{"formula": "TaWS2Te2", "sg": "Cm", "case": "+3% uniaxial strain along [010], other dimensions held", "xc": "optB88-vdW", "density of states within about 0.2 eV of the Fermi level [states/eV per atom]": 0.597}
{"formula": "SiO2", "sg": "C2221", "case": "-4.5% biaxial strain in the (100) plane", "xc": "GGA-PBEsol", "volume [Å³ per atom]": 14, "measured": "unstrained SiO2 (C2221): volume 15.08 Å³/atom (diffraction)"}
{"formula": "NaGaS2", "sg": "I4/mcm", "xc": "GGA-PBEsol", "volume [Å³ per atom]": 20}
{"formula": "Sb2Ba2CuO6", "sg": "I4/mmm", "xc": "vdW-DF-C09", "density of states within about 0.4 eV of the Fermi level [states/eV per atom]": 0.161}
{"formula": "wurtzite GaN", "sg": "P63mc", "xc": "RPBE", "volume [Å³ per atom]": 12, "measured": "volume 11.52 Å³/atom (diffraction)"}
{"formula": "Sr2BiNbO6", "sg": "Pmm2", "xc": "GGA-PBE", "computed smallest direct gap [eV]": 2.027}
{"formula": "Au2NiIn", "sg": "Pmmm", "xc": "PET-OMat-S (machine-learned potential)", "bulk modulus [GPa]": 126}
{"formula": "K2SiBrI5", "sg": "I4mm", "xc": "GGA-PBEsol", "lowest optical phonon at the zone centre (negative if imaginary) [cm⁻¹]": -33.03}